First-principles data

Within GGA-PBE, a sheet of InSe is found to have a calculated energy gap of 1.65 eV. Within LDA, Al$_{3}$Ta$_{3}$N$_{8}$ (P$\bar{6}$) (under 10 GPa) is found to have a calculated energy gap of 0.57 eV. AuIn$_{4}$ (Ccce) (+2% (010) biaxial strain) was studied in WC, where its calculated energy gap equals 0.00 eV. Within GFN1-xTB (tight binding), PbSi$_{3}$C$_{2}$Ge$_{2}$ (Cmm2) ([001] axis strained uniaxially by -2%) is found to have a calculated energy gap of 0.00 eV. Within GW (G0W0@PBE), Li4PCl (R-3m) is found to have a calculated energy gap of 1.88 eV. Within GGA-PBE, Ru$_{2}$TiAl$_{3}$ (Pmmm) (using the Ru$_{2}$CoAl$_{3}$ cell parameters) is found to have a calculated energy gap of 0.00 eV. cubic zirconium oxide (Fm$\bar{3}$m) was studied in GW (G0W0@PBE), where its calculated energy gap equals 4.84 eV. Measurements on ZrO2 (Fm-3m) find a band gap of 5.8 eV (cubic fluorite, indirect). Within GGA-PBEsol, ScBN$_{2}$ (R3m) (using the InBN$_{2}$ cell parameters) is found to have a calculated energy gap of 2.45 eV. Within PBE0, Th$_{2}$N$_{2}$BrCl (P2$_{1}$/m) (+1.5% (001) biaxial strain) is found to have a calculated energy gap of 4.48 eV. CoNiGeSi (P4mm) (-3% (100) biaxial strain) was studied in GGA-PBEsol, where its calculated energy gap equals 0.00 eV. Within r²SCAN, WS$_{3}$ (tungsten trisulphide) (P4/mbm) is found to have a calculated energy gap of 0.93 eV. SnZnS$_{2}$ (R$\bar{3}$m) ([0001] axis strained uniaxially by +3%) was studied in HSE, where its calculated energy gap equals 1.89 eV. Ga4TeSe2S (P3m1) was studied in LDA (VWN), where its calculated energy gap equals 0.42 eV. Within GGA-PBE, rutile nickel difluoride (P4$_{2}$/mnm) is found to have a calculated energy gap of 1.60 eV. In the lab, it shows a band gap of 9.0 eV. α-Si3N4 (P31c) (+2.4% biaxial strain in the (10-10) plane, other dimensions held) was studied in GGA-PBE, where its calculated energy gap equals 4.37 eV. As measured, unstrained Si3N4 (P31c) has an optical gap of 5.6 eV (powder, diffuse reflectance edge). Ga5AlP6 (Cm) (-3% uniaxial strain along [010], other dimensions held) was studied in GGA-PBEsol, where its calculated energy gap equals 1.33 eV. Re$_{2}$AuGa (P4/mmm) was studied in vdW-DF-cx, where its calculated energy gap equals 0.00 eV. SnGeSi$_{4}$ (Imm2) ((001) in-plane biaxial strain of +1.5%, no out-of-plane cell relaxation) was studied in HSE06@PBE, where its calculated energy gap equals 0.82 eV. Within GFN1-xTB (tight binding), an atomically thin sheet of WS$_{2}$ (tungsten disulphide) (-1% in-plane biaxial strain) is found to have a calculated energy gap of 2.34 eV. Ge$_{2}$HfTiO$_{6}$ (Amm2) (using the Sn$_{2}$HfTiO$_{6}$ cell parameters) was studied in HSE, where its calculated energy gap equals 3.58 eV. Within PBE+D3(BJ), In$_{2}$GaAlAs$_{2}$P$_{2}$ (Pmm2) (+3% [100]/[010] shear strain) is found to have a calculated energy gap of 1.01 eV. ScGe2SbTe5 (P3m1) was studied in r2SCAN0, where its calculated energy gap equals 1.23 eV. Within LDA, Pd2TeSeS2 (Pc) (under uniaxial strain of +3.6% in the [001] direction) is found to have a calculated energy gap of 0.47 eV. MgYGaO4 (I4mm) was studied in HSE06@PBE, where its calculated energy gap equals 4.59 eV. NbMoCo$_{6}$ (P$\bar{6}$m2) ([0001] axis strained uniaxially by -1.5%) was studied in LDA (VWN), where its calculated energy gap equals 0.00 eV. L12 Pt$_{3}$Ga ([111] axis strained uniaxially by +1.5%) was studied in WC, where its calculated energy gap equals 0.00 eV. Ga$_{6}$AsSb$_{5}$ (Cm) was studied in r²SCAN (remark: doubtful: the gap is so narrow that the bands may be crossed or inverted), where its calculated energy gap equals 0.13 eV. RbLaAl2As2 (Pm) was studied in GGA-PBEsol, where its calculated energy gap equals 0.25 eV. cubic strontium stannate was studied in revPBE, where its calculated energy gap equals 1.47 eV. In experiments on SrSnO3 (perovskite, Pnma), the optical gap is 4.06 eV. Within GGA-PBEsol, TaNb2P3 (Cm) (-4.5% uniaxial strain along [010], other dimensions held) is found to have a calculated energy gap of 0.00 eV. Within HSE06@PBE, LiHZnP$_{2}$O$_{7}$ (P$\bar{1}$) is found to have a calculated energy gap of 6.45 eV. Within HSE, Rb$_{2}$Pd$_{3}$Se$_{4}$ (Fddd) is found to have a calculated energy gap of 1.88 eV.